Calculated properties

r²SCAN gives CsRbCl2F2 (I4mm, tetragonal) a volume of 26.9 Å³ per atom.
r²SCAN+rVV10 predicts that ZnBe2I4Br2 (P-4n2) has a volume of 32.0 Å³ per atom.
PBEsol gives K2TaNbO6 (R3m, rhombohedral) a density of 5.84 g/cm³.
the Bethe-Salpeter equation (on r²SCAN's bands) predicts that ScBr3 (R-3) (gap: HSE06) has a binding energy of the lowest singlet exciton by the Bethe-Salpeter equation of 1.115 eV, a height of the first bright exciton above the lowest singlet of 155 meV, a total oscillator strength of the first bright exciton of 4.39 per nm³, a best-polarised oscillator strength of the first bright exciton of 6.6 per nm³ and a height of the lowest singlet exciton above the lowest triplet of 33.1 meV.
r²SCAN+rVV10 gives ThNF (R-3m, rhombohedral) a lowest optical vibration at Γ of 100 cm⁻¹, a highest vibration at Γ, with the longitudinal shift of 634 cm⁻¹ and a least principal static permittivity of 15.31.
PBEsol gives Ca2Mg14Ag3 (R-3m) a density of 2.89 g/cm³ and a states at Fermi level of 0.44 per eV per atom.
r²SCAN predicts that RbAg3Te2 (C2/m, monoclinic) has a formation energy of -0.47 eV per atom.
PBEsol, Reuss's bound at 300 K predicts that GaGe3Si6 (I-4m2, tetragonal) has a Reuss bulk modulus at 300 K by PBEsol of 78 GPa.
r²SCAN gives NaBa2AuO4 (P4/mmm, tetragonal) a density of 6.91 g/cm³, an energy above competing phases of -36 meV/atom and a cohesive energy of 4.45 eV/atom.
PBEsol gives Pd5TlAs (P4/mmm) a phonon-limited resistivity at 300 K along the best direction of 9.62 μΩ cm, a ratio of the highest to the lowest resistivity by direction of 1.60, a phonon-limited resistivity at 77 K by Ziman's formula of 2.40 μΩ cm, a rise of the phonon-limited resistivity with temperature at 300 K of 0.35 % per K, a Drude lifetime of the electrons at 300 K of 38.7 fs and a plasma energy in PBEsol of 3.14 eV.
When TlInS2 (monoclinic layered, C2/c) is measured, the smallest direct gap is 2.28 eV (300 K, optical measurements). HSE06 gives TlSe-type TlInS2 a theoretical least direct gap of 1.49 eV.
r²SCAN with independent particles and HSE06's gap, at long wavelengths gives BaAg2S2 (P-3m1, trigonal) (gap: HSE06, wavelength: 589, thickness: 500) a long-wave refractive index by independent particles of 2.47 and a long-wave birefringence by independent particles of 0.006.
r²SCAN gives Na2LiAs (P63/mmc, hexagonal) a theoretical band gap of 1.04 eV.
r²SCAN gives K2ThWO6 (Fm-3m, cubic) a highest vibration at Γ, without the longitudinal shift of 892 cm⁻¹, a strongest Raman line between 120 and 400 cm⁻¹ of 398 cm⁻¹, a scattering efficiency of the strongest Raman line between 120 and 400 cm⁻¹ of 67.8 10⁻⁹ per cm and steradian, a scattering efficiency of all the Raman lines between 120 and 400 cm⁻¹, longitudinal ones aside of 82.3 10⁻⁹ per cm and steradian and a share of the strongest Raman line between 120 and 400 cm⁻¹ in the spectrum's area of 21 %.
r²SCAN predicts that BaSrCu2Si2 (P-3m1) has a volume of 23.8 Å³ per atom.
Boltzmann equation in r²SCAN predicts that K2Mg3AgSb3 (P-6) (temperature: 300) has a mean width of the phonons, as a share of their frequency, in r2SCAN at 300 K of 12.5 %.